Relaxed structures from a DFT study of interstitial Fe in Y3Al5O12 (Ia-3d)

They can include metastable forms and reference structures, such as a clean host or a free molecule. Learned potentials proposed many of the starting structures, and made any amorphous part.

A periodic cell (Al20FeO48Y12), relaxed in HSE06 with forces of up to 0.16 eV/Å left:
81
Lattice="6.0052 6.0052 -6.0052 6.0052 6.0052 6.0052 6.0052 -6.0052 -6.0052" pbc="T T T"
O 11.577 0.649 -10.287
Al 10.502 0.033 -9.029
O 13.251 2.487 -8.676
O 9.367 1.238 -8.412
Al 12.012 3.015 -7.533
O 8.405 3.39 -7.224
O 7.805 -0.337 -6.641
O 6.569 -4.193 -6.449
O 11.416 1.804 -6.389
O 12.617 4.222 -6.392
Al 9.027 -1.46 -6.039
Y 9.003 1.526 -6.022
Al 9.009 4.531 -6.017
Y 15.01 4.513 -6.02
Al 11.967 0.01 -5.947
O 6.611 1.799 -5.665
O 7.769 5.673 -5.491
O 10.21 -0.328 -5.379
O 13.802 6.378 -5.416
O 8.447 -2.559 -4.814
O 14.411 2.663 -4.801
O 9.604 3.386 -4.806
Y 6.008 -2.938 -4.542
Al 5.99 2.988 -4.524
Y 12.019 3.02 -4.529
O 6.374 -0.574 -4.231
O 12.365 0.621 -4.203
O 11.654 5.411 -4.24
Fe 7.506 7.008 -4.006
O 9.441 7.282 -3.65
O 8.656 1.201 -3.623
O 15.377 4.819 -3.63
O 4.783 2.402 -3.38
O 7.227 3.483 -3.372
O 13.224 8.419 -3.375
Al 3.005 -2.994 -3
Al 9.039 -2.953 -3.023
Y 4.507 0.006 -3.009
Al 7.512 0.002 -3.017
Y 10.51 0.005 -3.008
Al 9.054 2.944 -3.012
Al 15.009 3.031 -3.025
Al 10.52 6.026 -3.035
Y 13.514 6.025 -3.023
O 10.812 2.377 -2.676
O 13.216 3.639 -2.665
O 4.788 -2.38 -2.65
Y 7.51 5.54 -2.536
O 8.652 -1.191 -2.392
O 2.638 1.228 -2.429
O 9.523 4.729 -2.37
O 6.375 0.608 -1.802
O 11.65 6.633 -1.817
O 5.495 5.373 -1.727
Y 5.976 2.932 -1.488
Al 11.994 3.037 -1.543
Y 12.016 9.022 -1.51
O 8.422 2.65 -1.216
O 3.598 3.389 -1.241
O 9.615 8.648 -1.216
O 4.222 -0.352 -0.622
O 10.203 0.369 -0.635
O 7.789 6.375 -0.478
O 11.417 4.244 -0.386
Al 11.982 0.021 -0.05
Y 3.002 1.54 -0.064
Al 6.006 -0.002 -0.008
Al 9.008 1.507 -0.008
Al 12.017 6.027 -0.028
Al 9.026 7.527 0.016
Y 9.04 4.49 0.072
O 5.417 1.794 0.36
O 6.594 4.218 0.354
O 11.405 10.224 0.36
O 10.233 6.382 0.601
O 9.598 2.644 1.209
Al 6.008 3.01 1.497
O 8.642 4.806 2.396
O 4.813 3.636 2.635
Al 7.503 6.021 3
O 6.363 5.395 4.194

A periodic cell (Al20FeO48Y12, charge +6), relaxed in DD-RSH-CAM with forces of up to 0.12 eV/Å left:
81
Lattice="6.0052 6.0052 -6.0052 6.0052 6.0052 6.0052 6.0052 -6.0052 -6.0052" pbc="T T T"
O 10.827 1.253 -10.269
Al 8.86 3.126 -8.805
O 12.794 2.049 -8.689
O 10.758 3.359 -8.594
Fe 10.986 1.377 -8.463
O 11.541 -0.349 -8.415
O 9.322 1.317 -8.244
Al 12.1 3.127 -7.445
O 8.342 3.429 -7.11
O 7.79 -0.364 -6.56
O 11.393 1.707 -6.601
O 6.58 -4.204 -6.337
O 12.607 4.254 -6.324
Al 9.062 -1.478 -6.065
Y 14.844 4.47 -6.09
Al 11.999 6.046 -5.959
Y 8.942 1.492 -5.878
Al 9.032 4.549 -5.94
O 6.621 1.821 -5.643
O 10.289 -0.343 -5.491
O 13.786 6.398 -5.511
O 7.8 5.724 -5.37
O 5.54 4.494 -5.237
O 8.498 -2.627 -4.793
O 14.35 2.589 -4.831
O 9.647 3.375 -4.771
Y 6.247 -2.799 -4.594
Al 6.274 2.998 -4.479
Y 11.991 3.052 -4.433
O 6.347 -0.586 -4.208
O 12.388 0.621 -4.197
O 11.694 5.445 -4.198
O 15.096 4.715 -3.765
O 8.651 1.193 -3.569
Al 4.746 4.71 -3.634
O 9.424 7.268 -3.557
O 4.888 2.883 -3.383
O 13.268 8.459 -3.371
O 7.368 3.602 -3.28
Y 4.501 -0.015 -3.015
Al 7.506 -0.008 -3.017
Y 10.518 -0.012 -3.026
Al 9.108 2.997 -2.96
Al 14.829 2.969 -2.999
Y 7.716 5.931 -3.015
Y 13.541 6.019 -2.999
Al 10.592 6.055 -2.985
O 10.799 2.354 -2.622
O 13.143 3.567 -2.612
O 8.539 -1.326 -2.464
O 2.702 1.199 -2.476
O 9.489 4.82 -2.375
O 6.346 0.63 -1.842
O 11.699 6.667 -1.778
Y 6.143 2.856 -1.453
Al 11.951 2.996 -1.479
Y 12.022 8.972 -1.523
O 3.583 3.383 -1.277
O 9.617 8.669 -1.237
O 8.519 2.66 -1.132
O 10.261 0.219 -0.697
O 4.236 -0.368 -0.606
O 7.795 6.343 -0.627
O 11.378 4.229 -0.353
Al 9.065 1.364 -0.129
Y 9.057 4.569 -0.066
Y 3.076 1.528 -0.027
Al 12.004 6.027 -0.027
Al 9.014 7.512 -0.02
Al 6.082 6.019 0.148
O 6.605 4.241 0.274
O 5.426 1.809 0.388
O 10.231 6.412 0.61
O 9.88 2.2 1.27
Al 6.064 3.042 1.471
O 8.698 4.74 2.377
O 4.894 3.66 2.623
Al 3.242 3.047 2.923
Al 7.551 6 2.96
O 6.441 5.366 4.168
Al 6.108 6.038 5.782

A periodic cell (Al20FeO48Y12, charge +6, net moment 4 μB), relaxed in DD-RSH-CAM with forces of up to 0.20 eV/Å left:
81
Lattice="6.0052 6.0052 -6.0052 6.0052 6.0052 6.0052 6.0052 -6.0052 -6.0052" pbc="T T T"
O 10.776 1.441 -10.307
O 12.934 2.15 -8.691
Fe 10.928 1.23 -8.379
O 9.119 1.52 -8.103
Al 12.097 3.157 -7.491
O 8.274 3.678 -7.224
O 7.796 -0.414 -6.557
O 11.448 1.744 -6.534
O 6.594 -4.226 -6.348
O 12.609 4.263 -6.328
Al 9.073 -1.511 -6.079
Y 14.832 4.471 -6.077
Al 9.077 4.617 -5.859
Y 8.962 1.398 -5.827
O 6.695 1.832 -5.711
O 10.296 -0.359 -5.51
O 13.798 6.394 -5.482
O 5.541 4.458 -5.253
O 7.802 5.729 -5.337
O 8.509 -2.635 -4.804
O 14.35 2.58 -4.821
O 9.623 3.334 -4.836
Y 6.271 -2.781 -4.567
Al 6.314 2.96 -4.509
Y 11.999 3.045 -4.459
O 6.373 -0.545 -4.221
O 12.373 0.603 -4.165
O 11.701 5.432 -4.203
O 15.12 4.717 -3.741
Al 4.765 4.594 -3.643
O 9.448 7.255 -3.557
O 8.671 1.17 -3.55
O 4.917 2.801 -3.425
O 13.202 8.503 -3.395
O 7.395 3.569 -3.308
Y 4.519 -0.066 -2.997
Al 7.508 -0.009 -2.994
Y 10.511 -0.034 -2.989
Al 14.809 2.94 -3.001
Y 7.727 5.951 -2.99
Al 10.602 6.034 -2.997
Y 13.562 6.056 -2.99
Al 9.105 2.977 -2.949
O 4.77 -2.444 -2.602
O 10.798 2.353 -2.639
O 13.146 3.549 -2.614
O 2.705 1.175 -2.461
O 8.538 -1.319 -2.442
O 9.491 4.801 -2.4
O 5.586 5.49 -2.425
O 6.354 0.619 -1.822
O 11.701 6.632 -1.779
Y 11.926 8.904 -1.564
Y 6.143 2.866 -1.47
Al 11.956 2.978 -1.484
O 3.598 3.369 -1.304
O 9.62 8.66 -1.22
O 8.521 2.648 -1.142
O 10.274 0.238 -0.678
O 4.247 -0.339 -0.567
O 7.805 6.334 -0.606
O 11.376 4.206 -0.353
Al 9.056 1.376 -0.101
Y 9.08 4.554 -0.064
Al 6.006 0.054 0.05
Y 3.08 1.538 -0.037
Al 12.02 6.001 -0.031
Al 9.023 7.501 -0.005
Al 6.113 6.016 0.178
O 6.593 4.246 0.268
O 5.417 1.825 0.37
O 10.262 6.411 0.591
O 9.7 2.311 1.341
Al 6.008 3.066 1.456
O 8.672 4.765 2.305
O 4.83 3.668 2.618
Al 3.162 3.02 2.941
Al 8.878 3.115 3.022
Al 7.557 5.99 2.96
O 6.495 5.302 4.201
Al 6.114 6.022 5.797

A periodic cell (Al20FeO48Y12, charge +5, net moment 3 μB), relaxed in DD-RSH-CAM with forces of up to 0.16 eV/Å left:
81
Lattice="6.0052 6.0052 -6.0052 6.0052 6.0052 6.0052 6.0052 -6.0052 -6.0052" pbc="T T T"
O 11.402 0.587 -10.093
O 13.263 2.364 -8.683
O 10.856 3.351 -8.63
Fe 10.812 1.225 -8.346
O 9.045 1.496 -8.148
Al 12.21 3.122 -7.509
O 8.285 3.645 -7.249
O 7.783 -0.406 -6.568
O 11.51 1.711 -6.601
O 6.572 -4.216 -6.333
O 12.616 4.269 -6.337
Al 9.054 -1.499 -6.062
Y 14.855 4.514 -6.073
Al 9.084 4.596 -5.899
Y 8.911 1.404 -5.82
O 6.663 1.784 -5.698
O 10.28 -0.33 -5.512
O 13.784 6.427 -5.46
O 5.527 4.336 -5.383
O 7.822 5.708 -5.365
O 9.642 3.322 -4.865
O 8.46 -2.617 -4.82
O 14.36 2.608 -4.815
Y 6.157 -2.841 -4.566
Al 6.257 2.93 -4.52
Y 12.012 3.038 -4.47
O 6.353 -0.598 -4.193
O 12.367 0.624 -4.174
O 11.684 5.422 -4.216
Al 4.842 4.762 -3.739
O 15.171 4.767 -3.729
O 8.643 1.188 -3.577
O 9.455 7.241 -3.593
O 4.883 2.878 -3.418
O 7.359 3.592 -3.361
O 13.128 8.5 -3.397
Y 4.497 -0.064 -2.988
Al 7.495 0.001 -2.989
Y 10.496 -0.014 -2.955
Al 9.078 2.988 -2.956
Al 14.886 2.995 -3.006
Y 7.716 5.998 -2.999
Al 10.585 6.026 -3.007
Y 13.524 6.021 -2.996
O 10.799 2.376 -2.644
O 13.169 3.567 -2.628
O 2.713 1.216 -2.459
O 8.588 -1.227 -2.393
O 9.462 4.801 -2.424
O 5.585 5.441 -2.25
O 6.329 0.647 -1.839
O 11.676 6.624 -1.783
Y 11.885 8.924 -1.557
Y 6.124 2.905 -1.479
Al 11.974 2.987 -1.494
O 3.599 3.379 -1.273
O 8.482 2.635 -1.202
O 9.619 8.664 -1.2
O 4.253 -0.354 -0.606
O 10.279 0.305 -0.551
O 7.81 6.336 -0.601
O 11.405 4.221 -0.375
Al 6.006 0.064 0.039
Y 3.076 1.549 -0.024
Al 9.056 1.485 0.006
Y 9.085 4.5 -0.037
Al 12.004 5.987 -0.032
Al 9.024 7.505 0.009
Al 6.116 6.006 0.168
O 6.564 4.24 0.29
O 5.391 1.823 0.353
O 10.255 6.405 0.618
O 9.599 2.612 1.242
Al 5.938 3.066 1.463
O 8.658 4.813 2.373
O 4.767 3.673 2.626
Al 8.832 3.073 2.84
Al 3.037 3.014 2.968
Al 7.539 6.036 2.987
O 6.452 5.359 4.209
Al 6.117 6.016 5.856

A periodic cell (Al20FeO48Y12, charge +4, net moment 4 μB), relaxed in DD-RSH-CAM with forces of up to 0.16 eV/Å left:
81
Lattice="6.0052 6.0052 -6.0052 6.0052 6.0052 6.0052 6.0052 -6.0052 -6.0052" pbc="T T T"
O 11.426 0.461 -10.085
O 12.783 2.104 -8.658
Fe 11.116 1.088 -8.393
O 9.365 1.342 -8.381
Al 11.996 3.223 -7.506
O 8.39 3.418 -7.204
O 7.812 -0.353 -6.602
O 11.315 1.775 -6.643
O 6.552 -4.183 -6.312
O 12.608 4.264 -6.33
Y 14.876 4.513 -6.066
Al 9.034 -1.485 -6.038
Y 8.955 1.508 -5.953
Al 9.027 4.53 -5.997
O 6.652 1.792 -5.688
O 10.277 -0.35 -5.479
O 13.796 6.433 -5.454
O 5.484 4.322 -5.358
O 7.791 5.685 -5.396
O 8.45 -2.614 -4.759
O 14.357 2.607 -4.827
O 9.656 3.368 -4.811
Y 6.071 -2.798 -4.572
Al 6.225 2.919 -4.508
Y 12.01 3.045 -4.457
O 6.357 -0.557 -4.242
O 12.35 0.621 -4.225
O 11.695 5.444 -4.205
O 15.186 4.72 -3.709
O 8.645 1.203 -3.611
Al 4.863 4.765 -3.626
O 9.405 7.261 -3.561
O 4.883 2.849 -3.369
O 7.346 3.597 -3.369
O 13.243 8.44 -3.357
Y 7.697 5.914 -3.057
Y 4.479 -0.027 -3.005
Al 7.499 0.011 -3.028
Y 10.495 0.025 -2.993
Al 9.087 2.992 -2.984
Al 14.872 2.993 -2.994
Y 13.572 6.046 -3.021
Al 10.589 6.052 -2.994
O 4.785 -2.306 -2.658
O 10.804 2.367 -2.637
O 13.156 3.57 -2.636
O 2.67 1.228 -2.451
O 8.572 -1.265 -2.446
O 9.471 4.812 -2.418
O 5.633 5.299 -1.993
O 6.344 0.629 -1.839
O 11.697 6.673 -1.8
Y 6.143 2.908 -1.452
Al 11.972 3.002 -1.495
Y 12.073 9.02 -1.522
O 8.482 2.643 -1.205
O 3.537 3.36 -1.236
O 9.559 8.676 -1.247
O 4.226 -0.34 -0.584
O 10.242 0.317 -0.579
O 7.761 6.344 -0.607
O 11.415 4.262 -0.405
Al 12.056 0.05 -0.123
Al 12.012 6.034 -0.057
Al 5.995 0.06 0.042
Y 3.039 1.536 -0.01
Al 9.07 1.512 0.029
Y 9.068 4.518 -0.018
Al 8.986 7.509 -0.028
Al 6.083 5.896 0.126
O 6.639 4.186 0.348
O 5.407 1.813 0.382
O 10.233 6.423 0.586
O 9.652 2.68 1.225
Al 6.046 3.003 1.5
O 8.617 4.834 2.378
O 4.875 3.658 2.636
Al 3.207 3.056 2.941
Al 8.952 3.117 2.969
Al 7.506 6.045 2.981
O 6.387 5.429 4.205

A periodic cell (Al20FeO48Y12, charge +3, net moment 5 μB), relaxed in DD-RSH-CAM with forces of up to 0.14 eV/Å left:
81
Lattice="6.0052 6.0052 -6.0052 6.0052 6.0052 6.0052 6.0052 -6.0052 -6.0052" pbc="T T T"
O 11.6 0.582 -10.173
Al 10.94 -1.061 -9.724
O 13.25 2.372 -8.666
O 10.855 3.333 -8.633
Fe 10.946 1.162 -8.409
O 9.165 1.315 -8.296
Al 12.189 3.137 -7.505
O 8.356 3.435 -7.191
O 7.782 -0.388 -6.574
O 11.507 1.731 -6.595
O 6.599 -4.166 -6.361
O 12.628 4.27 -6.33
Y 14.898 4.514 -6.06
Al 9.046 -1.48 -6.045
Y 8.896 1.515 -5.953
Al 9.025 4.533 -6.003
O 6.618 1.767 -5.69
O 10.26 -0.308 -5.494
O 7.817 5.697 -5.402
O 13.788 6.415 -5.431
O 5.458 4.289 -5.335
O 8.459 -2.609 -4.802
O 14.364 2.606 -4.827
O 9.64 3.357 -4.821
Y 6.112 -2.87 -4.567
Al 6.162 2.872 -4.488
Y 12.002 3.024 -4.484
O 6.336 -0.593 -4.194
O 12.37 0.601 -4.193
O 11.673 5.421 -4.227
O 15.258 4.734 -3.714
O 8.624 1.212 -3.603
O 9.438 7.237 -3.593
O 4.841 2.611 -3.371
O 7.288 3.594 -3.371
O 13.163 8.482 -3.366
Al 7.495 0.01 -3.003
Y 10.488 0.01 -2.985
Y 4.484 0.065 -3.017
Al 9.063 2.999 -2.99
Al 14.923 2.991 -3.01
Y 7.684 5.984 -3.032
Al 10.574 6.021 -3.01
Y 13.545 6.001 -3.016
O 13.181 3.596 -2.66
O 10.805 2.384 -2.645
O 8.599 -1.216 -2.407
O 2.647 1.233 -2.431
O 9.443 4.798 -2.427
O 5.597 5.335 -2.065
O 6.348 0.629 -1.817
O 11.682 6.621 -1.8
Y 6.089 2.947 -1.468
Al 11.991 3.016 -1.515
Y 12.007 9.014 -1.53
O 8.461 2.643 -1.206
O 3.58 3.375 -1.248
O 9.622 8.674 -1.202
O 4.233 -0.358 -0.625
O 10.239 0.334 -0.55
O 7.797 6.334 -0.613
O 11.403 4.23 -0.387
Al 12.067 0.098 -0.062
Al 5.997 0.054 0.026
Y 3.051 1.538 -0.011
Al 9.037 1.51 0.03
Y 9.055 4.496 0.001
Al 12.002 5.993 -0.047
Al 9.009 7.503 -0.016
Al 6.077 5.974 0.117
O 6.585 4.223 0.341
O 5.397 1.819 0.365
O 10.233 6.396 0.596
O 9.583 2.656 1.247
Al 5.968 3.037 1.495
O 8.672 4.824 2.445
O 4.788 3.658 2.641
Al 3.054 3.017 2.979
Al 8.884 3.067 3.002
Al 7.508 6.018 3.025
O 6.363 5.426 4.24

A periodic cell (Al20FeO48Y12, charge +2, net moment 4 μB), relaxed in DD-RSH-CAM with forces of up to 0.21 eV/Å left:
81
Lattice="6.0052 6.0052 -6.0052 6.0052 6.0052 6.0052 6.0052 -6.0052 -6.0052" pbc="T T T"
O 11.672 0.576 -10.247
Al 10.942 -0.973 -9.743
O 13.228 2.398 -8.661
Fe 10.944 1.16 -8.427
O 9.107 1.372 -8.271
Al 12.121 3.115 -7.498
O 8.335 3.477 -7.181
O 7.783 -0.394 -6.578
O 11.508 1.762 -6.492
O 6.613 -4.162 -6.377
O 12.629 4.264 -6.34
Al 6.07 -5.901 -6.058
Y 14.895 4.506 -6.06
Al 9.042 -1.483 -6.046
Y 8.918 1.52 -5.985
Al 9.03 4.539 -5.989
O 6.619 1.765 -5.696
O 10.26 -0.321 -5.499
O 7.831 5.701 -5.405
O 13.797 6.413 -5.419
O 5.442 4.266 -5.318
O 8.454 -2.609 -4.803
O 14.374 2.597 -4.825
O 9.646 3.359 -4.818
Y 6.075 -2.899 -4.547
Al 6.132 2.847 -4.478
Y 12.001 3.017 -4.497
O 6.349 -0.584 -4.207
O 12.367 0.594 -4.184
O 11.676 5.428 -4.222
O 15.275 4.726 -3.712
O 8.642 1.198 -3.603
O 9.434 7.244 -3.587
O 4.828 2.499 -3.367
O 7.3 3.541 -3.389
O 13.152 8.51 -3.374
Y 4.497 0.015 -2.992
Al 7.5 0.006 -3.006
Y 10.487 0.007 -2.988
Al 9.061 2.989 -2.997
Al 14.943 2.972 -3.014
Y 7.663 5.985 -3.031
Al 10.571 6.023 -3.01
Y 13.562 6.01 -3.002
O 13.194 3.589 -2.663
O 4.823 -2.503 -2.621
O 10.81 2.388 -2.644
O 8.606 -1.215 -2.405
O 2.646 1.214 -2.419
O 9.437 4.796 -2.432
O 5.664 5.245 -2.107
O 6.366 0.61 -1.804
O 11.683 6.619 -1.802
Y 6.077 2.965 -1.486
Al 12.001 3.022 -1.517
Y 12.014 9.018 -1.528
O 8.466 2.639 -1.2
O 3.581 3.371 -1.25
O 9.626 8.675 -1.202
O 4.24 -0.349 -0.601
O 10.236 0.327 -0.555
O 7.798 6.339 -0.617
O 11.402 4.226 -0.384
Al 6.007 0.05 0.029
Y 3.05 1.539 -0.012
Al 9.042 1.505 0.032
Y 9.038 4.496 0.004
Al 12.008 5.99 -0.043
Al 9.013 7.501 -0.022
Al 6.067 6 0.101
O 6.582 4.238 0.335
O 5.402 1.825 0.362
O 10.23 6.383 0.582
O 9.595 2.653 1.248
Al 5.962 3.054 1.486
O 8.649 4.826 2.425
O 4.78 3.663 2.638
Al 3.037 3.022 2.983
Al 8.889 3.078 3.02
Al 7.501 6.012 3.031
O 6.352 5.424 4.248

A periodic cell (Al20FeO48Y12, charge +1, net moment 3 μB), relaxed in DD-RSH-CAM with forces of up to 0.17 eV/Å left:
81
Lattice="6.0052 6.0052 -6.0052 6.0052 6.0052 6.0052 6.0052 -6.0052 -6.0052" pbc="T T T"
O 11.616 0.371 -10.2
Al 10.479 -0.101 -8.948
O 13.164 2.427 -8.759
O 9.418 1.218 -8.452
Al 12.025 3.047 -7.532
O 8.413 3.386 -7.19
O 7.889 -0.336 -6.603
O 11.451 1.839 -6.38
O 12.608 4.237 -6.377
O 6.591 -4.238 -6.303
Al 9.243 -1.448 -6.123
Al 12.038 0.052 -5.994
Y 9.033 1.54 -5.985
Al 9.026 4.518 -5.985
Y 14.999 4.515 -5.988
Al 12 6.016 -5.974
O 6.609 1.865 -5.685
O 10.294 -0.279 -5.41
O 7.807 5.637 -5.406
O 13.77 6.35 -5.396
Fe 7.206 -1.799 -4.992
O 8.852 -2.633 -4.816
O 14.401 2.652 -4.788
O 9.622 3.393 -4.775
Al 6.008 3.029 -4.507
Y 12.017 3.025 -4.483
Y 5.494 -3.499 -4.423
O 6.355 -0.23 -4.196
O 12.388 0.635 -4.196
O 11.649 5.416 -4.183
O 8.692 1.27 -3.571
O 15.334 4.772 -3.584
O 9.37 7.204 -3.552
O 4.806 2.411 -3.39
O 7.219 3.617 -3.371
O 13.197 8.415 -3.314
Y 4.495 0.02 -2.972
Y 10.52 0.021 -3.001
Al 9.033 3.033 -2.983
Y 7.517 5.985 -2.988
Al 10.51 6.003 -2.98
Y 13.509 6.016 -2.983
Al 9.059 9.001 -2.979
Al 7.523 0.134 -2.938
Al 14.922 9.051 -2.947
O 4.744 -2.382 -2.631
O 10.819 2.454 -2.583
O 13.228 3.593 -2.59
O 8.612 -1.173 -2.455
O 2.646 1.225 -2.393
O 9.379 4.801 -2.366
O 11.639 6.593 -1.767
O 6.367 0.639 -1.734
O 5.634 5.395 -1.749
Y 6.017 2.997 -1.495
Y 12.017 9.052 -1.495
Al 12.035 3.012 -1.435
O 3.675 3.356 -1.274
O 8.386 2.658 -1.22
O 9.551 8.669 -1.206
O 4.222 -0.351 -0.575
O 10.194 0.402 -0.556
O 7.781 6.386 -0.6
O 11.481 4.198 -0.206
Y 3.027 1.494 0
Al 8.903 1.487 -0.038
Y 8.947 4.528 0.023
Al 11.919 6.184 0.005
Al 8.967 7.534 -0.001
Al 12.032 11.947 -0.023
O 11.398 10.214 0.339
O 5.413 1.808 0.403
O 6.603 4.224 0.39
O 10.17 6.397 0.574
O 9.377 2.631 1.213
Al 6.002 3.02 1.532
O 8.623 4.819 2.43
O 4.844 3.637 2.71
Al 7.505 6.041 3.014
Al 9.009 8.999 2.992
O 6.372 5.439 4.22

A periodic cell (Al20FeO48Y12, charge -2), relaxed in DD-RSH-CAM:
81
Lattice="6.0052 6.0052 -6.0052 6.0052 6.0052 6.0052 6.0052 -6.0052 -6.0052" pbc="T T T"
O 11.731 0.434 -10.207
Al 8.989 -3.008 -8.969
Al 10.521 -0.109 -9.014
O 13.246 2.385 -8.631
O 9.459 1.227 -8.441
Al 12.006 3.007 -7.532
O 8.442 3.389 -7.166
O 7.871 -0.313 -6.621
O 6.773 -4.243 -6.404
O 11.446 1.782 -6.385
O 12.595 4.184 -6.356
Al 9.06 -1.479 -6.027
Al 6.043 0.054 -6.026
Y 9.059 1.518 -6.018
Al 9.05 4.523 -5.978
Y 14.994 4.513 -5.998
O 6.61 1.819 -5.636
O 13.796 6.322 -5.502
O 10.248 -0.34 -5.428
O 7.844 5.633 -5.395
O 8.521 -2.624 -4.809
O 14.424 2.609 -4.781
O 9.638 3.363 -4.795
Y 6.184 -2.838 -4.545
Al 6.02 3.014 -4.483
Y 12.035 2.994 -4.475
Fe 4.314 -4.188 -4.296
O 6.397 -0.503 -4.237
O 12.389 0.618 -4.196
O 11.677 5.423 -4.198
O 8.661 1.199 -3.634
O 9.399 7.212 -3.569
O 15.329 4.739 -3.541
O 7.242 3.598 -3.378
O 4.821 2.433 -3.343
O 13.081 8.392 -3.138
Y 4.519 0.03 -3.007
Al 7.519 0.024 -3.004
Y 10.511 -0.042 -3.012
Al 9.02 2.978 -3.009
Y 7.537 5.993 -2.989
Al 10.54 5.999 -2.989
Y 13.539 6.074 -3.038
Al 9.014 9.007 -3
O 10.794 2.381 -2.659
O 4.81 -2.269 -2.598
O 13.182 3.54 -2.604
O 8.589 -1.244 -2.464
O 2.681 1.251 -2.386
O 9.41 4.775 -2.436
O 6.37 0.593 -1.804
O 5.66 5.378 -1.782
O 11.642 6.619 -1.778
Y 6.065 2.989 -1.466
Al 11.931 2.941 -1.423
Y 11.906 9.017 -1.439
O 8.383 2.6 -1.292
O 3.623 3.371 -1.2
O 9.583 8.633 -1.194
O 10.207 0.154 -0.813
O 4.243 -0.336 -0.553
O 7.823 6.325 -0.597
O 11.544 4.344 -0.417
Al 9.129 1.493 -0.051
Al 6.039 -0.005 -0.005
Al 12.004 0.026 -0.023
Y 3.025 1.505 0.007
Y 9.152 4.401 -0.022
Al 6.039 5.99 0.009
Al 9 7.475 0.015
O 5.475 1.794 0.401
O 6.551 4.228 0.391
O 11.413 10.216 0.403
O 10.237 6.384 0.61
O 8.747 2.786 1.298
Al 6.064 3.001 1.548
O 8.643 4.907 2.523
O 4.791 3.608 2.649
Al 8.853 3.167 3.07
Al 7.507 6.091 3.05
O 6.411 5.415 4.226

A periodic cell (Al20FeO48Y12, charge -2, net moment 2 μB), relaxed in DD-RSH-CAM:
81
Lattice="6.0052 6.0052 -6.0052 6.0052 6.0052 6.0052 6.0052 -6.0052 -6.0052" pbc="T T T"
O 11.637 0.287 -10.168
Al 10.497 -0.22 -8.906
O 13.245 2.411 -8.675
O 9.442 1.136 -8.434
Al 11.998 2.961 -7.547
O 8.449 3.383 -7.173
O 7.897 -0.292 -6.632
O 11.454 1.764 -6.377
O 12.575 4.175 -6.393
O 6.753 -4.245 -6.338
Al 9.09 -1.458 -6.038
Y 9.075 1.525 -6.01
Al 9.043 4.516 -5.979
Y 14.978 4.506 -6.003
Al 6.03 5.98 -6.016
O 6.64 1.85 -5.656
O 13.816 6.313 -5.497
O 10.256 -0.326 -5.405
O 7.825 5.622 -5.395
O 8.556 -2.585 -4.814
O 14.405 2.61 -4.794
O 9.645 3.374 -4.794
Y 6.284 -2.562 -4.56
Al 6.019 3.018 -4.487
Y 12.034 2.991 -4.469
Fe 4.466 -4.176 -4.337
O 6.471 -0.388 -4.252
O 12.389 0.621 -4.184
O 11.686 5.414 -4.196
O 8.686 1.234 -3.621
O 15.303 4.722 -3.56
O 9.39 7.217 -3.593
O 4.817 2.448 -3.352
O 7.24 3.618 -3.391
Y 4.515 -0.036 -3.098
O 13.064 8.375 -3.104
Y 10.516 -0.016 -2.998
Al 7.541 0.092 -2.972
Al 9.025 3.009 -3.01
Y 7.535 5.987 -2.963
Al 10.533 6.011 -3.007
Y 13.511 6.024 -2.981
O 4.77 -2.461 -2.673
O 10.794 2.371 -2.658
O 13.181 3.497 -2.596
O 8.599 -1.206 -2.456
O 2.684 1.228 -2.391
O 9.418 4.787 -2.45
O 6.36 0.586 -1.791
O 11.621 6.662 -1.796
O 5.675 5.336 -1.73
Y 6.073 2.983 -1.46
Al 11.902 2.932 -1.386
Y 11.868 9.01 -1.442
O 8.346 2.607 -1.321
O 3.623 3.382 -1.216
O 9.555 8.649 -1.217
O 10.202 0.216 -0.707
O 4.235 -0.358 -0.557
O 7.815 6.342 -0.601
O 11.645 4.428 -0.496
Al 9.049 1.548 -0.094
Al 6.028 -0.012 -0.011
Y 3.02 1.504 -0.008
Al 6.061 5.972 0.041
Al 12.053 6.13 -0.046
Al 8.984 7.49 -0.006
Y 9.265 4.401 0.062
O 5.474 1.78 0.408
O 6.533 4.219 0.421
O 11.396 10.195 0.379
O 10.263 6.465 0.577
O 8.692 2.68 1.307
Al 6.073 2.984 1.557
O 8.581 4.867 2.52
O 4.792 3.612 2.65
Al 3.023 3.01 2.996
Al 8.979 8.974 3.027
Al 8.782 3.144 3.062
Al 7.498 6.086 3.059
O 6.388 5.431 4.237
